First-principles data

Within r2SCAN+rVV10 shifted to the HSE06 gap, Ba2Cu2Se2S (C2/m) is found to have a refractive index at long wavelengths of 2.60, an electronic permittivity of 6.77, a refractive index at 589 nm of 2.95, a birefringence at long wavelengths of 0.121, a birefringence at 589 nm of 0.340 and an onset of direct absorption at 1 per μm of 2.15 eV.

Within r2SCAN shifted to the HSE06 gap, Mg3AlSb3 (Pnma) is found to have a refractive index at long wavelengths of 4.02, an electronic permittivity of 16.1, a refractive index at 589 nm of 4.97, a birefringence at long wavelengths of 0.242, a birefringence at 589 nm of 0.461 and an onset of direct absorption at 1 per μm of 1.23 eV.

BaNi4O8 (R-3m) was studied in r2SCAN+U shifted to the HSE06 gap, where its refractive index at long wavelengths equals 2.40, its electronic permittivity equals 5.78, its refractive index at 589 nm equals 2.73, its birefringence at long wavelengths equals 0.429, its birefringence at 589 nm equals 0.661 and its onset of direct absorption at 1 per μm equals 1.92 eV.

Ti3SnO8 (Immm) was studied in r2SCAN shifted to the HSE06 gap, where its refractive index at long wavelengths equals 2.31, its electronic permittivity equals 5.32, its refractive index at 589 nm equals 2.40, its birefringence at long wavelengths equals 0.195, its birefringence at 589 nm equals 0.211 and its Abbe number equals 18.

CrSnMoO6 (P42nm) was studied in r2SCAN+U shifted to the HSE06 gap, where its refractive index at long wavelengths equals 2.44, its electronic permittivity equals 5.95, its refractive index at 589 nm equals 2.66, its birefringence at long wavelengths equals 0.104, its birefringence at 589 nm equals 0.267 and its onset of direct absorption at 1 per μm equals 1.89 eV.

CuAuS4 (P21/m) was studied in r2SCAN shifted to the HSE06 gap, where its refractive index at long wavelengths equals 3.28, its electronic permittivity equals 10.8, its refractive index at 589 nm equals 4.42, its birefringence at long wavelengths equals 0.684, its birefringence at 589 nm equals 1.464 and its onset of direct absorption at 1 per μm equals 1.76 eV.

Measurements on InSe (layered, R3m) find an electronic permittivity of 7.34 (in the basal plane, reflectivity). monoclinic InSe (C2/m) was studied in r2SCAN+rVV10 shifted to the HSE06 gap, where its refractive index at long wavelengths equals 3.10, its electronic permittivity equals 9.61, its refractive index at 589 nm equals 3.70, its birefringence at long wavelengths equals 0.474, its birefringence at 589 nm equals 1.000 and its onset of direct absorption at 1 per μm equals 1.89 eV.

Within r2SCAN+rVV10 shifted to the HSE06 gap, Ba2OBr2 (Ibam) is found to have a refractive index at long wavelengths of 1.81, an electronic permittivity of 3.29, a refractive index at 589 nm of 1.85, a birefringence at long wavelengths of 0.020, a birefringence at 589 nm of 0.021 and a Abbe number of 37.

Within r2SCAN shifted to the HSE06 gap, Ca2PtPuO6 (C2/m) is found to have a refractive index at long wavelengths of 2.52, an electronic permittivity of 6.35, a refractive index at 589 nm of 2.92, a birefringence at long wavelengths of 0.422, a birefringence at 589 nm of 0.996 and an onset of direct absorption at 1 per μm of 1.71 eV.

Rb2PbGeI6 (Fm-3m) was studied in r2SCAN shifted to the HSE06 gap with spin–orbit coupling, where its refractive index at long wavelengths equals 2.86, its electronic permittivity equals 8.21, its refractive index at 589 nm equals 3.11, its onset of direct absorption at 1 per μm equals 0.62 eV, its theoretical onset above band gap equals 0.22 eV and its onset of direct absorption at 10 per μm equals 1.56 eV.

Within r2SCAN+U shifted to the HSE06 gap, Mg2FeNb2O8 (C2/c) is found to have a refractive index at long wavelengths of 2.11, an electronic permittivity of 4.46, a refractive index at 589 nm of 2.18, a birefringence at long wavelengths of 0.070, a birefringence at 589 nm of 0.074 and an onset of direct absorption at 1 per μm of 2.94 eV.

SrTi(AsO4)2 (C2/m) was studied in r2SCAN shifted to the HSE06 gap, where its refractive index at long wavelengths equals 1.84, its electronic permittivity equals 3.39, its refractive index at 589 nm equals 1.88, its birefringence at long wavelengths equals 0.050, its birefringence at 589 nm equals 0.055 and its Abbe number equals 30.